Be-Ru-Pt compound Be₂RuPt (space group P4/mmm), +1.2% shear strain between [100] and [001]; DFT (PBEsol); near-Fermi-level density of states (DOS, window half-width ≈ 0.2 eV) 0.594 states/eV per atom; average band velocity magnitude at EF 4.950 10⁵ m/s; energy relative to the unstrained structure 0.539 meV/atom; shear stress σs 1.340 GPa
hafnium tantalum carbide HfTa₂C₃ (space group P3̄m1); DFT (PBEsol); near-Fermi-level density of states (DOS, window half-width ≈ 0.2 eV) 0.274 states/eV per atom
magnesium oxide MgO; DFT (PBE); heat of formation -2.73 eV/atom [experimental value: formation enthalpy = -143.84 kcal/mol, or -3.1188 eV/atom (periclase)]
paraelectric LiNbO₃ (space group R3̄c), -1.5% biaxial strain in the (0001) plane; rev-vdW-DF2; mean atomic volume 10.7 Å3/atom [experimental value: unstrained LiNbO3 (R-3c): volume = 10.29 Å³/atom (diffraction)]
cubic Laves phase ZrZn₂; DFT (r2SCAN); heat of formation -0.33 eV/atom [experimental value: formation enthalpy = -148 kJ/mol (298 K)]
TaSe2, sheet, on the lattice of TaS2; DFT (PBEsol); mean nearest-neighbour distance 2.570 Å; out-of-plane distance between the outermost atoms 3.414 Å; mean distance between the selenium site and the 3 closest atoms 2.570 Å
α-GeS, +2% biaxial strain in the (100) plane; DFT-LDA; mean atomic volume 19.8 Å3/atom [experimental value: unstrained GeS (Pnma): volume = 20.54 Å³/atom (diffraction)]
nickel antimonide Ni₃Sb (space group Pm3̄m); SevenNet-l3i5 (machine-learned potential); polycrystalline longitudinal elastic wave velocity vl 5.019 km/s; speed of sound (shear waves, polycrystal) 2.429 km/s; Debye temperature ΘD from the average sound velocity 346.4 K
BiSbTe₃, two-dimensional (2D) nanosheet, +1% biaxial strain in its plane; DFT (PBEsol); E_vac − E_CBM 4.54 eV
Ca-Mg-Yb compound CaMg₄Yb (space group P6̄m2); DFT (PBEsol); mean atomic volume 27.4 Å3/atom
ordered W₀.₇₅Mo₀.₂₅ (space group P2/m), -2.4% biaxial strain in the (100) plane, other dimensions held; AM05; near-Fermi-level density of states (DOS, window half-width ≈ 0.2 eV) 0.478 states/eV per atom; average band velocity magnitude at EF 7.684 10⁵ m/s
ordered In₀.₅Ga₀.₅N (space group Cm); MACE-MPA-0 (machine-learned potential); heat of formation -0.21 eV/atom
lanthanum nickel phosphide LaNi₂P₂ (space group I4/mmm), +1% uniaxial strain along [110]; DFT (PBE); near-Fermi-level density of states (DOS, window half-width ≈ 0.2 eV) 0.388 states/eV per atom; energy relative to the unstrained structure 0.733 meV/atom; uniaxial stress (+ tensile, − compressive) 1.530 GPa
ordered Ga₀.₅Al₀.₅Sb₀.₂₅As₀.₇₅ (space group Cm); PET-OMat-S (machine-learned potential); arithmetic mean of the Voigt and Reuss shear moduli 36.20 GPa; E_VRH 89.97 GPa; Poisson's ratio from the Hill-averaged bulk and shear moduli 0.242; estimated Vickers hardness (empirical correlation) 5.467 GPa; polycrystalline longitudinal elastic wave velocity vl 4.886 km/s; speed of sound (shear waves, polycrystal) 2.849 km/s
SrCaH4 (space group Pmn21); PBE+D3(BJ); calculated band gap Eg 3.03 eV
Sb₂PCl (space group P3m1); DFT (PBEsol) (remark: doubtful); near-Fermi-level density of states (DOS, window half-width ≈ 0.4 eV) 0.355 states/eV per atom
ruthenium platinum indium antimonide RuPtInSb (space group Cm), +1.2% biaxial strain in the (001) plane; DFT (PBEsol); near-Fermi-level density of states (DOS, window half-width ≈ 0.2 eV) 0.481 states/eV per atom
In-Cu-Sn-Bi compound InCuSnBi (space group P3m1); DFT (PBE); mean atomic volume 26.1 Å3/atom
HMnO₂ (space group I4/m); DFT (r2SCAN) (remark: doubtful: so small a gap may close between the k-points); calculated band gap Eg 0.04 eV
RuCoIr (space group I4mm); PET-OMat-S (machine-learned potential); heat of formation 0.07 eV/atom
iron silicide Fe₂Si (space group P6₃/mmc), on the lattice of Fe2Ge; DFT (PBEsol); mean nearest-neighbour distance 2.389 Å; mean distance between the silicon site and the 11 closest atoms 2.537 Å
ordered In₀.₅Ga₀.₅Se (space group P6̄m2); optB88-vdW; stiffness matrix element C33 46.19 GPa; stiffness matrix element C44 9.14 GPa; Poisson's ratio from the Hill-averaged bulk and shear moduli 0.264
NaMgBO3 (space group C2/c), +0.5% uniaxial strain along [100]; DFT (PBE); conduction-band effective mass 0.46 m₀
Nb2Se5 (space group P2/m), at 2 GPa; CHGNet 0.3.0 (machine-learned potential); enthalpy relative to the I4/mmm phase -302.5 meV/atom
SrPb3 (space group Pm-3m); DFT (r2SCAN); unit-cell parameter a 5.010 Å; mass density 9.367 g/cm^3; mean nearest-neighbour distance 3.542 Å; shortest Pb nearest-neighbour distance 3.542 Å; d_max from Pb to its first coordination shell 3.542 Å
CuSn3O4 (space group P4mm), +3% biaxial strain in the (001) plane; vdW-DF-cx; mean atomic volume 16.8 Å3/atom
calcium nickel oxide CaNi₄O₈ (space group R3̄m); DFT (PBE) (remark: doubtful); near-Fermi-level density of states (DOS, window half-width ≈ 0.4 eV) 0.473 states/eV per atom; spin polarization near EF 38.80 %
CsMn2P2 (space group I4/mmm); DFT-LDA; net spin moment 0.65 Bohr magnetons per atom
magnesium nickel sulfide MgNi₄S₆ (space group R3̄); DFT (PBEsol); mass density 4.798 g/cm^3; mean nearest-neighbour distance 2.299 Å; unit-cell parameter a 5.816 Å; length of lattice vector c 16.00 Å; mean distance between the nickel site and the 6 closest atoms 2.332 Å
Mo-Ru-Al compound Mo₃Ru₃Al₅ (space group Cm); DFT (PBEsol); unit-cell parameter a 8.799 Å; unit-cell parameter b 3.864 Å; length of lattice vector c 9.750 Å; mass density 7.557 g/cm^3; mean nearest-neighbour distance 2.590 Å; conventional-cell β 105.8 degrees
Cs2NaCoF6 (space group R-3m), +0.5% biaxial strain in the (0001) plane; r2SCAN+rVV10; net spin moment 0.40 Bohr magnetons per atom
Au-Ni-Sn compound Au₂Ni₃Sn₂ (space group C2/m); PET-OMat-S (machine-learned potential); bulk modulus K 102 GPa